compound & symmetry & system & measured & method & remark & result \\
\hline
Nb$_4$Co$_4$Sn$_3$Pb & #215 & Al$_{\mathrm{Sn}}$, 1 out of 6 & - & DFT-PBEsol & - & unit cell dimension a 5.891 Å; avg. dopant–NN distance (4 neighbors) 2.496 Å; atomic volume change ΔΩ/Ω$_0$ -1.066 % \\
WP (tungsten phosphide) & - & (11$\bar{2}$0) slab, approximately 10 Å thick, with Sb on the outermost P sites & - & optB88-vdW & - & work function Φ 4.59 eV \\
Hf$_3$As$_2$S$_3$ & #189 & - & - & PET-OMat-S (machine-learned potential) & - & G$_H$ 36.56 GPa; E$_{VRH}$ 97.33 GPa; C$_{11}$ 221.3 GPa; C$_{12}$ 103.5 GPa; C$_{13}$ 29.90 GPa; C$_{33}$ 142.2 GPa \\
LaAlSi & #109 & Zn$_{\mathrm{Si}}$, 1 out of 10 & - & DFT-PBE & doubtful: it includes the strain energy of another functional's geometry & substitutional energy 0.69 eV \\
ordered Si$_{0.5}$Ge$_{0.5}$ (0001) & #187 & d$_{slab}$ = 12.9 Å, hydrogen termination & - & DFT (r2SCAN) & - & distance between the slab's top and bottom atomic planes, not counting H 10.39 Å; minimum interatomic distance excluding H atoms 2.365 Å \\
TaNbMo2As8 & P1 & - & - & DFT (LDA) & - & average DOS within approximately ±0.4 eV of the Fermi level 0.409 states/eV per atom; alloy formation enthalpy from the Cm parent compounds NbMoAs$_4$ and TaMoAs$_4$ -0.086 meV/atom \\
2H-tungsten disulphide & #194 & nanosheet, 3-layer slab & WS2 (R3m): ionisation energy 5.74 eV (film, 1 layer) & HSE06@PBE & - & ionisation energy 5.41 eV \\
Cs3Cu2AuZr3N6 & C222 & - & - & DFT-PBE & doubtful: the gap is so narrow that the bands may be inverted & hole eff. mass (directional harmonic avg.) 1.534 m_0 \\
GaSnTe$_2$ (110) & #123 & 15.2 Å thin film & - & DFT (r2SCAN) & - & work function Φ 4.69 eV \\
Ni₆PGaSn & P6̄ & - & - & PET-OMat-S (machine-learned potential) & - & formation energy from the elements -0.34 eV/atom \\
CoNiSi$_4$ (10$\bar{1}$0) & #166 & 4.4 Å thin film & - & DFT (LDA) & - & average DOS within approximately ±0.2 eV of the Fermi level 0.442 states/eV per atom \\
TiGeSi & #15 & - & - & DFT-PBE & - & formation energy from the elements -0.47 eV/atom \\